1. ScAlN2 (R-3m), (0001) in-plane biaxial strain of -1.6%: HSE06 hybrid DFT computed band gap 1.91 eV
2. Y2C (R-3m), under 3 GPa pressure: PET-OMAD-S (machine-learned potential) volume 21.0 Å³ per atom [experiment: Y2C (R-3m) at ambient pressure: volume = 22.71 Å³/atom (diffraction)]
3. hexagonal TaB2: DFT (PBEsol) lattice constant a 3.087 Å, lattice constant c 3.281 Å, density 12.42 g/cm³, mean distance to the nearest neighbour 1.996 Å, shortest distance from Ta to its first shell of neighbours 2.423 Å, longest distance from Ta to its first shell of neighbours 2.423 Å [experiment: a = 3.09, c = 3.24 Å (C32), density = 12.38 g/cm³]
4. TiAgCuAl (P4mm): MACE-MPA-0 (machine-learned potential) formation energy -0.18 eV per atom
5. D022 NbAl3: r2SCAN meta-GGA elastic constant C33 292.3 GPa, elastic constant C44 115.7 GPa, Drude plasma energy (mean over directions) 1.598 eV, Drude plasma energy (in the basal plane) 1.563 eV, Drude plasma energy (along c) 1.665 eV, resistivity times mean free path, ρλ (mean over directions) 79.50 10⁻¹⁶ Ω m²
6. B2 YZn (Pm-3m): PET-OMAD-S (machine-learned potential) shear modulus (Hill average) 30.30 GPa, Young's modulus (Hill average) 77.68 GPa, elastic constant C11 83.12 GPa, elastic constant C12 47.38 GPa, elastic constant C44 43.16 GPa, Poisson's ratio (Hill average) 0.282 [experiment: C11 = 99.7 GPa (single crystal, single-crystal measurement), C12 = 46.5 GPa (single crystal, single-crystal measurement), C44 = 47.3 GPa (single crystal, single-crystal measurement)]
7. ilmenite-type ZnSiO3 (R-3): PET-OMAD-S (machine-learned potential) volume 9.0 Å³ per atom [experiment: ZnSiO3 (C2/c): volume = 11.05 Å³/atom (diffraction)]
8. B27 TiSi: DFT (PBEsol) density of states within about 0.2 eV of the Fermi level 0.297 states/eV per atom, shear modulus (Hill average) 105.2 GPa, Young's modulus (Hill average) 257.6 GPa, Poisson's ratio (Hill average) 0.225, longitudinal speed of sound in a polycrystal 8.253 km/s, transverse speed of sound in a polycrystal 4.919 km/s [experiment: Young's modulus = 214.84 GPa]
9. BeZnSeTe (P3m1), -0.5% biaxial strain in the (0001) plane: DFT (PBEsol) transverse speed of sound in a polycrystal 2.536 km/s, elastic Debye temperature 300.2 K
10. infinite-layer CaCuO2, under 20 GPa pressure: r2SCAN meta-GGA density of states within about 0.2 eV of the Fermi level 0.164 states/eV per atom, mean Fermi velocity 6.959 10⁵ m/s, Drude plasma energy (mean over directions) 4.656 eV, Drude plasma energy (in the basal plane) 5.675 eV, Drude plasma energy (along c) 0.786 eV, resistivity times mean free path, ρλ (mean over directions) 16.74 10⁻¹⁶ Ω m²
11. NiB (Cmcm), (001) in-plane biaxial strain of +2%: DFT (PBEsol) longest distance from Ni to its first shell of neighbours 2.179 Å, strain normal to the (001) plane -1.870 %
12. Li3Sb (Fm-3m), +1.6% uniaxial strain along [110]: PBEsol+D3 mean electron effective mass 0.36 electron masses